DFT results

We ran PBE on CdZnS2 in P-4m2 (under -1.5% of biaxial strain in the (001) plane) and found that its lattice parameter a is 3.939 Å and its length of lattice vector c is 5.854 Å. When rutile titanium(IV) oxide (001) in P42/mnm (8.8 Å film) is calculated with Buckingham (force field), the surface energy γ is 2.39 J/m². When TiO2 (rutile, P42/mnm) is measured, the mean surface energy is 2.2 J/m² (surface enthalpy). We ran r2SCAN on Ag2ReTcO8 in I-4 and found that its bulk modulus B_0 is 49 GPa. We ran TPSS on B20 RuGe (001) in P213 (12.2 Å film) (remark: doubtful: it includes the strain energy of another functional's geometry) and found that its surface energy γ is 1.85 J/m². We ran LDA on Hf6C5 in C2/m and found that its density of states N(E) averaged over approximately E_F ± 0.4 eV is 0.232 states/eV per atom. When the (101) surface of SrNi2As2 in I4/mmm (7.7 Å film) is calculated with rVV10 (remark: doubtful: it includes the strain energy of another functional's geometry), the surface energy γ is 0.82 J/m². When the (100) surface of ZrTi5N6 in C2/m (6.4 Å film) is calculated with r²SCAN+rVV10, the density of states N(E) averaged over approximately E_F ± 0.2 eV is 0.363 states/eV per atom. We ran PBE on ScNbSi2 (100) in Pmn21 (3.7 Å film) and found that its surface energy γ is 1.76 J/m². We ran LDA on the (100) surface of WMoSi4 in C2/m (11.7 Å film) and found that its electron work function is 4.62 eV. When Y4Bi2S3 in P-6m2 is calculated with PET-OMat-S (machine-learned potential), the volume is 28.7 Å³ per atom. When InAl2GaO6 in R3 is calculated with r2SCAN, the volume is 9.7 Å³ per atom. When Ga3PAsSb in Imm2 is calculated with PBEsol, the lattice parameter a is 4.052 Å, the b lattice parameter is 4.053 Å and the length of lattice vector c is 17.22 Å. When the Cl_S defect (site 3 of 3) in Hf2SnS6 in P-3m1 (1 in 24) is calculated with PBE+D3(BJ) (remark: doubtful), the net spin magnetization integrated over the cell is 0.161 μB and the maximum site-projected spin moment is 0.024 μB. We ran PBE on the Se_Br defect in potassium bromide (KBr) in R-3m (under -2.4% of biaxial strain in the (111) plane, 1 in 16) and found that its substitutional energy is 3.00 eV. When PdFe3 (110) in Fm-3m (8.3 Å film) is calculated with PBE (remark: doubtful: it includes the strain energy of another functional's geometry), the surface energy γ is 2.01 J/m². When the Al_Mo^{0} defect in Ti2MoAl in Fm-3m (32-atom cell, from the pure elements) is calculated with PBEsol, the energy of formation is -0.81 eV. When the In_Al^{0} defect in ordered In0.6Al0.4P in Imm2 (30-atom cell, from the pure elements) is calculated with PBE, the energy of formation is 0.78 eV. We ran HSE06@PBE on a 2D form of rhombohedral dibismuth triselenide in R-3m (1 layer) and found that its calculated band-gap energy is 1.46 eV. Measurements on Bi2Se3 (tetradymite-type layered, R-3m) find an optical gap of 0.63 eV (few layers, film, 3 layers, optical absorption). When a 2D form of ordered In0.75Ga0.25Se is calculated with HSE06, the calculated band-gap energy is 2.54 eV. We ran PBEsol on AlGa5P6 (010) in Cm (11.7 Å film) and found that its E_vac − E_VBM is 5.27 eV. We ran rVV10 on NbMoS4 in P-6m2 (under +3% of biaxial strain in the (0001) plane) and found that its density of states N(E) averaged over approximately E_F ± 0.4 eV is 0.379 states/eV per atom. When a 2D form of MoPtS3Se in Pm (1 layer) is calculated with SevenNet-l3i5 (machine-learned potential) (remark: doubtful: it includes the strain energy of another functional's geometry), the formation enthalpy is -0.42 eV atom⁻¹. When Cl substituting for S (site 3 of 4) in TaMo3S8 in P-6m2 (1 in 24) is calculated with rev-vdW-DF2, the density of states N(E) averaged over approximately E_F ± 0.4 eV is 0.335 states/eV per atom. When Cd3MgZn2O6 in P31m is calculated with r2SCAN, the calculated lowest direct bandgap is 0.768 eV.